Calculated properties

1. RuSi₂ (ruthenium silicide) (space group P4/mmm): LDA C13 114.2 GPa, C33 443.4 GPa, C44 79.45 GPa, Poisson's ratio (Voigt–Reuss–Hill average) 0.274, speed of sound (longitudinal, polycrystalline) 7.369 km/s, isotropic aggregate V_S 4.113 km/s
2. V₅MnFe₄ intermetallic (space group P4/mmm): rVV10 C13 172.3 GPa, C33 294.7 GPa, C44 81.89 GPa, maximum local spin moment 1.083 μB, spin-orbit-induced magnetic anisotropy energy (positive for an easy axis) 0.001 meV/atom, MAE density (easy axis if positive) 0.015 MJ/m³
3. PtPdZnGa intermetallic (space group P4mm): PBEsol C13 160.8 GPa, C33 214.7 GPa, C44 64.50 GPa, Poisson's ratio (Voigt–Reuss–Hill average) 0.366, speed of sound (longitudinal, polycrystalline) 4.450 km/s, isotropic aggregate V_S 2.046 km/s
4. CaPtPd₂ intermetallic (space group P4/mmm): PBEsol C13 116.6 GPa, C33 175.4 GPa, C44 73.71 GPa, Poisson's ratio (Voigt–Reuss–Hill average) 0.332, speed of sound (longitudinal, polycrystalline) 4.250 km/s, isotropic aggregate V_S 2.131 km/s
5. Co₃Al₃Si (cobalt aluminum silicide) (space group R3̄m): HISS C13 93.22 GPa, C33 325.6 GPa, C44 94.20 GPa, maximum local spin moment 0.670 μB, Poisson's ratio (Voigt–Reuss–Hill average) 0.259, speed of sound (longitudinal, polycrystalline) 7.540 km/s
6. Au₂BiSe (gold bismuth selenide) (space group R3̄m): PBEsol C13 89.95 GPa, C33 102.2 GPa, C44 46.04 GPa, Poisson's ratio (Voigt–Reuss–Hill average) 0.404, speed of sound (longitudinal, polycrystalline) 3.098 km/s, isotropic aggregate V_S 1.241 km/s
7. ScPtPd₂ intermetallic (space group P4/mmm): PBEsol C13 150.7 GPa, C33 259.8 GPa, C44 109.9 GPa, Poisson's ratio (Voigt–Reuss–Hill average) 0.309, speed of sound (longitudinal, polycrystalline) 4.920 km/s, isotropic aggregate V_S 2.586 km/s
8. Mn₅P₃ (manganese phosphide) (space group I4/mcm): r2SCAN C13 97.86 GPa, C33 164.3 GPa, C44 80.40 GPa, maximum local spin moment 3.189 μB, Poisson's ratio (Voigt–Reuss–Hill average) 0.258, speed of sound (longitudinal, polycrystalline) 6.265 km/s
9. LuRhH₆ (lutetium rhodium hydride) (space group R3̄m): PBEsol C13 52.46 GPa, C33 142.8 GPa, C44 39.00 GPa, Poisson's ratio (Voigt–Reuss–Hill average) 0.263, speed of sound (longitudinal, polycrystalline) 4.493 km/s, isotropic aggregate V_S 2.547 km/s
10. MgPtPd₂ intermetallic (space group P4/mmm): HSE06 C13 140.2 GPa, C33 197.8 GPa, C44 77.48 GPa, Poisson's ratio (Voigt–Reuss–Hill average) 0.354, speed of sound (longitudinal, polycrystalline) 4.340 km/s, isotropic aggregate V_S 2.061 km/s
11. FrLiHgTe₂ (francium lithium mercury telluride) (space group I4̄m2): PBEsol C13 13.90 GPa, C33 28.47 GPa, C44 12.61 GPa, optical transition energy (median) 3.791 eV, Poisson's ratio (Voigt–Reuss–Hill average) 0.255, speed of sound (longitudinal, polycrystalline) 2.336 km/s
12. 2H-LiTaSe2 (space group P63/mmc): optB88-vdW C13 37.58 GPa, C33 113.9 GPa, C44 45.05 GPa, Poisson's ratio (Voigt–Reuss–Hill average) 0.220, speed of sound (longitudinal, polycrystalline) 4.230 km/s, isotropic aggregate V_S 2.534 km/s
13. Sr₂AsCl (space group R3̄m): LDA C13 28.26 GPa, C33 45.02 GPa, C44 27.64 GPa, Poisson's ratio (Voigt–Reuss–Hill average) 0.255, speed of sound (longitudinal, polycrystalline) 4.088 km/s, isotropic aggregate V_S 2.345 km/s
14. WMo₂Ni intermetallic (space group P4/mmm): r2SCAN C13 243.2 GPa, C33 308.0 GPa, C44 143.6 GPa, Poisson's ratio (Voigt–Reuss–Hill average) 0.365, speed of sound (longitudinal, polycrystalline) 5.433 km/s, isotropic aggregate V_S 2.507 km/s
15. LaHfP₂ (lanthanum hafnium phosphide) (space group R3̄m): AM05 C13 84.59 GPa, C33 180.8 GPa, C44 96.54 GPa, Poisson's ratio (Voigt–Reuss–Hill average) 0.252, speed of sound (longitudinal, polycrystalline) 5.184 km/s, isotropic aggregate V_S 2.986 km/s
16. 1T-titanium diselenide: rev-vdW-DF2 C13 15.87 GPa, C33 47.68 GPa, C44 17.61 GPa, Poisson's ratio (Voigt–Reuss–Hill average) 0.220 [experiment: C33 39 GPa (trigonal, single crystal, inelastic neutron scattering), C44 14.3 GPa]
17. NaInAsH (space group P6₃mc): PBEsol C13 16.90 GPa, C33 28.41 GPa, C44 17.31 GPa, Poisson's ratio (Voigt–Reuss–Hill average) 0.234, speed of sound (longitudinal, polycrystalline) 3.614 km/s, isotropic aggregate V_S 2.130 km/s
18. RbLaSe2 (space group R-3m): PBEsol C13 21.43 GPa, C33 52.57 GPa, C44 20.28 GPa, Poisson's ratio (Voigt–Reuss–Hill average) 0.260, speed of sound (longitudinal, polycrystalline) 3.563 km/s, isotropic aggregate V_S 2.031 km/s
19. IrNi3Cu2 (space group P-3m1): PBEsol C13 136.6 GPa, C33 392.1 GPa, C44 76.43 GPa, maximum local spin moment 0.358 μB, Poisson's ratio (Voigt–Reuss–Hill average) 0.319, speed of sound (longitudinal, polycrystalline) 5.407 km/s
20. CdZn5S4Te2 (space group R3): r2SCAN C13 37.19 GPa, C33 123.5 GPa, C44 23.10 GPa, Poisson's ratio (Voigt–Reuss–Hill average) 0.308, speed of sound (longitudinal, polycrystalline) 4.554 km/s, isotropic aggregate V_S 2.400 km/s
21. RaMgBiH (space group P3m1): PBEsol C13 18.70 GPa, C33 36.16 GPa, C44 26.64 GPa, Poisson's ratio (Voigt–Reuss–Hill average) 0.221, speed of sound (longitudinal, polycrystalline) 2.986 km/s, isotropic aggregate V_S 1.788 km/s
22. NaIn₃As₂S₂ (space group P4̄m2): PBEsol C13 34.07 GPa, C33 58.28 GPa, C44 13.92 GPa, Poisson's ratio (Voigt–Reuss–Hill average) 0.343, speed of sound (longitudinal, polycrystalline) 3.836 km/s, isotropic aggregate V_S 1.875 km/s
23. magnesium sulfide (space group R3m): PBEsol C13 41.89 GPa, C33 84.30 GPa, C44 16.83 GPa, Poisson's ratio (Voigt–Reuss–Hill average) 0.359, speed of sound (longitudinal, polycrystalline) 6.275 km/s, isotropic aggregate V_S 2.946 km/s
24. CuAl₃As₂Se₂ (space group P4̄m2): PBEsol C13 57.41 GPa, C33 100.1 GPa, C44 42.88 GPa, Poisson's ratio (Voigt–Reuss–Hill average) 0.301, speed of sound (longitudinal, polycrystalline) 5.253 km/s, isotropic aggregate V_S 2.801 km/s
25. Mo2FeGaN (space group P4/mmm), on the lattice of Cr2FeGaN: PBEsol C13 282.0 GPa, C33 628.3 GPa, C44 149.7 GPa, maximum local spin moment 1.002 μB, Poisson's ratio (Voigt–Reuss–Hill average) 0.318, speed of sound (longitudinal, polycrystalline) 8.520 km/s
26. CBrN (space group R3m): rVV10 C13 2.16 GPa, C33 104.2 GPa, C44 2.53 GPa, Poisson's ratio (Voigt–Reuss–Hill average) 0.287
27. 1T-tantalum disulfide: rev-vdW-DF2 C13 12.88 GPa, C33 52.33 GPa, C44 18.17 GPa, Poisson's ratio (Voigt–Reuss–Hill average) 0.202
28. RbKNaSb (rubidium potassium sodium antimonide) (space group P6₃mc): SOGGA C13 7.12 GPa, C33 24.10 GPa, C44 7.64 GPa, Poisson's ratio (Voigt–Reuss–Hill average) 0.240, speed of sound (longitudinal, polycrystalline) 3.028 km/s, isotropic aggregate V_S 1.770 km/s
29. hafnium monosulfide (space group P6₃/mmc): PBEsol C13 103.7 GPa, C33 318.8 GPa, C44 175.8 GPa, Poisson's ratio (Voigt–Reuss–Hill average) 0.239, speed of sound (longitudinal, polycrystalline) 5.335 km/s, isotropic aggregate V_S 3.126 km/s
30. ZrFeNi₆ intermetallic (space group P4/mmm): PBEsol C13 165.5 GPa, C33 286.0 GPa, C44 125.2 GPa, maximum local spin moment 3.019 μB, Poisson's ratio (Voigt–Reuss–Hill average) 0.307, speed of sound (longitudinal, polycrystalline) 6.033 km/s
31. HfV₂In intermetallic (space group P4/mmm), using the HfZr₂In cell parameters: r2SCAN C13 19.40 GPa, C33 67.98 GPa, C44 43.30 GPa, maximum local spin moment 2.185 μB, Poisson's ratio (Voigt–Reuss–Hill average) 0.151, speed of sound (longitudinal, polycrystalline) 3.427 km/s
32. Fr₂NaLiS₂ (francium sodium lithium sulfide) (space group P4̄m2): PBEsol C13 17.67 GPa, C33 27.44 GPa, C44 12.65 GPa, Poisson's ratio (Voigt–Reuss–Hill average) 0.274, speed of sound (longitudinal, polycrystalline) 2.729 km/s, isotropic aggregate V_S 1.521 km/s